First-principles data

LiLa2TaO6 [P21/c] by r2SCAN+D3(BJ)-ATM -> atomic volume 12.8 Å³/atom
AlCuGa4Te8 [P-42m], uniaxially strained by +3% along [001] by HSE06 -> theoretical band gap E_g 1.00 eV
ordered In0.25Al0.75P0.25Sb0.75 [Pmm2] by MACE-MPA-0 (machine-learned potential) -> shear modulus (VRH average) 24.80 GPa, aggregate Young's modulus Y (VRH) 64.85 GPa, VRH Poisson's ratio 0.308, empirically estimated Vickers hardness 3.745 GPa, longitudinal acoustic velocity (polycrystalline average) 4.549 km/s, polycrystalline shear wave velocity 2.398 km/s
AsBa2In3Sb2Sr [Amm2] by r2SCAN -> DOS within ~0.2 eV of E_F 0.424 states/eV per atom
W3MoS8 [Imm2], -3% biaxial strain in the (010) plane by r2SCAN+D3(BJ) -> theoretical min. direct gap 1.567 eV [measured: Mo0.25W0.75S2 (alloy, P63/mmc): band gap = 2.27 eV (1 layer, 300 K, scanning tunnelling spectroscopy)]
TaCo4Si5 [P4/mmm] by PBEsol -> DOS within ~0.2 eV of E_F 0.681 states/eV per atom, shear modulus (VRH average) 47.73 GPa, aggregate Young's modulus Y (VRH) 133.8 GPa, elastic stiffness c11 280.5 GPa, elastic stiffness c12 206.7 GPa, elastic stiffness c13 184.6 GPa
AsBePRb4 [R3m] by PBEsol -> atomic volume 36.1 Å³/atom
SrRuTeO6 [P312] by HSE06 -> heat of formation -1.60 eV per atom